formula & space group & case & theory & remark & result & measured \\
\hline
HfH2Te2 & C2/m & - & r2SCAN+D3(BJ) & doubtful & c lattice constant 9.146 Å & - \\
VTaSiC3 & P3m1 & +0.5% uniaxial strain along [1-100] & r²SCAN & - & c lattice constant 8.144 Å; crystallographic density D$_{x}$ 6.821 g cm⁻³; average distance from each atom to its closest neighbor 1.945 Å; minimum first-shell coordination distance d$_{min}$ of Si 1.916 Å; maximum distance from Si to its first-shell neighbors 1.934 Å; average lateral strain -0.115 % & - \\
Cd$_{5}$ZnS$_{3}$Se$_{3}$ & No. 156 & (10$\bar{1}$0) biaxial strain, ε = -1.5% & r²SCAN & - & c lattice constant 20.39 Å; crystallographic density D$_{x}$ 5.151 g cm⁻³; average distance from each atom to its closest neighbor 2.523 Å; minimum first-shell coordination distance d$_{min}$ of Zn 2.436 Å; maximum distance from Zn to its first-shell neighbors 2.530 Å; out-of-plane strain ε$_{⊥}$ for the (10$\bar{1}$0) orientation 1.750 % & - \\
Sr$_{4}$Sn$_{3}$O$_{10}$ & No. 139 & (100) biaxial strain, ε = +2.4% & r²SCAN & - & c lattice constant 29.53 Å; crystallographic density D$_{x}$ 5.817 g cm⁻³; average distance from each atom to its closest neighbor 2.198 Å; minimum first-shell coordination distance d$_{min}$ of O 2.010 Å; maximum distance from O to its first-shell neighbors 2.090 Å; out-of-plane strain ε$_{⊥}$ for the (100) orientation -1.196 % & - \\
Nb$_{8}$Ru & No. 139 & +1% uniaxial deformation along [100] & r²SCAN & - & c lattice constant 3.253 Å; crystallographic density D$_{x}$ 8.939 g cm⁻³; average distance from each atom to its closest neighbor 2.796 Å; minimum first-shell coordination distance d$_{min}$ of Nb 2.782 Å; maximum distance from Nb to its first-shell neighbors 3.338 Å; average lateral strain -0.339 % & - \\
YbOCl & No. 166 & -2% uniaxial deformation along [11$\bar{2}$0] & HSE06+D3 & - & c lattice constant 28.07 Å; crystallographic density D$_{x}$ 6.871 g cm⁻³; average distance from each atom to its closest neighbor 2.359 Å; minimum first-shell coordination distance d$_{min}$ of Cl 2.712 Å; maximum distance from Cl to its first-shell neighbors 2.748 Å; average lateral strain 0.632 % & unstrained YbOCl (R-3m): a = 3.723, c = 27.78 Å (powder X-ray diffraction) \\
KCd$_{2}$BO$_{3}$F$_{2}$ & No. 155 & - & PBEsol & doubtful & c lattice constant 23.00 Å & - \\
RbKH2I4 & I422 & +1.5% uniaxial strain along [100] & HSE06 & - & c lattice constant 27.24 Å; crystallographic density D$_{x}$ 3.461 g cm⁻³; average distance from each atom to its closest neighbor 2.374 Å; minimum first-shell coordination distance d$_{min}$ of K 3.740 Å; maximum distance from K to its first-shell neighbors 3.842 Å; average lateral strain -0.498 % & - \\
LiCaLuF$_{6}$ & No. 143 & +1.6% uniaxial deformation along [1$\bar{1}$00] & r²SCAN & - & c lattice constant 3.542 Å; crystallographic density D$_{x}$ 5.521 g cm⁻³; average distance from each atom to its closest neighbor 2.172 Å; minimum first-shell coordination distance d$_{min}$ of Li 2.085 Å; maximum distance from Li to its first-shell neighbors 2.296 Å & - \\
ordered ScIn$_{0.5}$Ga$_{0.5}$O$_{3}$ & No. 146 & +1.5% uniaxial deformation along [11$\bar{2}$0] & r²SCAN & - & c lattice constant 14.15 Å; crystallographic density D$_{x}$ 5.312 g cm⁻³; average distance from each atom to its closest neighbor 2.030 Å; minimum first-shell coordination distance d$_{min}$ of Sc 2.055 Å; maximum distance from Sc to its first-shell neighbors 2.212 Å; average lateral strain -0.502 % & - \\
HfMn$_{2}$Ni$_{9}$ & No. 123 & -0.75% uniaxial deformation along [100] & r²SCAN & - & c lattice constant 10.79 Å; crystallographic density D$_{x}$ 9.685 g cm⁻³; average distance from each atom to its closest neighbor 2.504 Å; minimum first-shell coordination distance d$_{min}$ of Hf 2.548 Å; maximum distance from Hf to its first-shell neighbors 2.624 Å; average lateral strain 0.273 % & - \\
MnCu$_{4}$Al$_{5}$ & No. 123 & (100) biaxial strain, ε = -2.25% & PBEsol & - & c lattice constant 14.15 Å; crystallographic density D$_{x}$ 5.842 g cm⁻³; average distance from each atom to its closest neighbor 2.525 Å; minimum first-shell coordination distance d$_{min}$ of Cu 2.534 Å; maximum distance from Cu to its first-shell neighbors 3.075 Å; out-of-plane strain ε$_{⊥}$ for the (100) orientation 3.669 % & - \\
GaAl$_{3}$BP$_{5}$ & No. 160 & (10$\bar{1}$0) biaxial strain, ε = +1% & r²SCAN & - & c lattice constant 46.75 Å; crystallographic density D$_{x}$ 2.764 g cm⁻³; average distance from each atom to its closest neighbor 2.249 Å; minimum first-shell coordination distance d$_{min}$ of B 1.981 Å; maximum distance from B to its first-shell neighbors 1.981 Å; out-of-plane strain ε$_{⊥}$ for the (10$\bar{1}$0) orientation -0.634 % & - \\
D022 VPt$_{3}$ & No. 139 & (100) biaxial strain, ε = +0.75% & r²SCAN & - & c lattice constant 7.971 Å; crystallographic density D$_{x}$ 17.77 g cm⁻³; average distance from each atom to its closest neighbor 2.731 Å; minimum first-shell coordination distance d$_{min}$ of Pt 2.731 Å; maximum distance from Pt to its first-shell neighbors 2.791 Å; out-of-plane strain ε$_{⊥}$ for the (100) orientation -0.825 % & unstrained VPt3 (I4/mmm): a = 3.839, c = 7.796 Å (diffraction) \\
Sr$_{2}$Pd$_{3}$ZnGa$_{4}$ & No. 115 & - & PBEsol & doubtful & c lattice constant 10.27 Å & - \\
Lu$_{3}$PdNi$_{2}$ & No. 123 & (100) biaxial strain, ε = -2% & r²SCAN & - & c lattice constant 9.857 Å; crystallographic density D$_{x}$ 11.54 g cm⁻³; average distance from each atom to its closest neighbor 2.841 Å; minimum first-shell coordination distance d$_{min}$ of Lu 2.824 Å; maximum distance from Lu to its first-shell neighbors 3.472 Å; out-of-plane strain ε$_{⊥}$ for the (100) orientation 1.957 % & - \\
ScPt$_{5}$Sb & No. 123 & +1.2% uniaxial deformation along [100] & r²SCAN & - & c lattice constant 7.450 Å; crystallographic density D$_{x}$ 15.61 g cm⁻³; average distance from each atom to its closest neighbor 2.717 Å; minimum first-shell coordination distance d$_{min}$ of Sc 2.799 Å; maximum distance from Sc to its first-shell neighbors 2.855 Å; average lateral strain -0.420 % & - \\
TaTi$_{2}$SiC$_{4}$ & No. 156 & (10$\bar{1}$0) biaxial strain, ε = -3% & r²SCAN & - & c lattice constant 10.55 Å; crystallographic density D$_{x}$ 5.968 g cm⁻³; average distance from each atom to its closest neighbor 1.953 Å; minimum first-shell coordination distance d$_{min}$ of C 1.852 Å; maximum distance from C to its first-shell neighbors 2.098 Å; out-of-plane strain ε$_{⊥}$ for the (10$\bar{1}$0) orientation 2.705 % & - \\
ordered Ba$_{0.5}$Sr$_{0.5}$MgSi & No. 99 & -1.2% uniaxial deformation along [100] & r²SCAN & - & c lattice constant 7.764 Å; crystallographic density D$_{x}$ 3.384 g cm⁻³; average distance from each atom to its closest neighbor 2.983 Å; minimum first-shell coordination distance d$_{min}$ of Si 2.775 Å; maximum distance from Si to its first-shell neighbors 2.821 Å; average lateral strain 0.273 % & - \\
RbAgPtF$_{6}$ & No. 149 & - & r²SCAN & doubtful: two programs disagree under PBEsol & c lattice constant 5.481 Å & - \\
W$_{3}$VSe$_{8}$ & No. 187 & (10$\bar{1}$0) biaxial strain, ε = -1.6% & rev-vdW-DF2 & - & c lattice constant 25.63 Å; crystallographic density D$_{x}$ 8.520 g cm⁻³; average distance from each atom to its closest neighbor 2.522 Å; minimum first-shell coordination distance d$_{min}$ of V 2.478 Å; maximum distance from V to its first-shell neighbors 2.490 Å; out-of-plane strain ε$_{⊥}$ for the (10$\bar{1}$0) orientation 0.505 % & - \\
CaInAlSe$_{4}$ & No. 82 & (100) biaxial strain, ε = -2% & HSE06 & - & c lattice constant 9.312 Å; crystallographic density D$_{x}$ 4.055 g cm⁻³; average distance from each atom to its closest neighbor 2.482 Å; minimum first-shell coordination distance d$_{min}$ of In 2.576 Å; maximum distance from In to its first-shell neighbors 2.582 Å; out-of-plane strain ε$_{⊥}$ for the (100) orientation 1.461 % & - \\
MnFe6Ge & P-6m2 & +2.4% uniaxial strain along [11-20] & r²SCAN & - & c lattice constant 4.250 Å; crystallographic density D$_{x}$ 7.876 g cm⁻³; average distance from each atom to its closest neighbor 2.490 Å; minimum first-shell coordination distance d$_{min}$ of Mn 2.503 Å; maximum distance from Mn to its first-shell neighbors 2.927 Å; average lateral strain -3.156 % & - \\
alpha-cristobalite GeO$_{2}$ & No. 92 & -2% uniaxial deformation along [100] & HSE06 & - & c lattice constant 7.241 Å; crystallographic density D$_{x}$ 3.768 g cm⁻³; average distance from each atom to its closest neighbor 1.736 Å; minimum first-shell coordination distance d$_{min}$ of Ge 1.735 Å; maximum distance from Ge to its first-shell neighbors 1.738 Å; average lateral strain 0.207 % & unstrained GeO2 (phase not stated): density 4.228 g/cm³ (298 K); unstrained GeO2 (α-cristobalite type, P41212): a = 4.99, c = 7.06 Å \\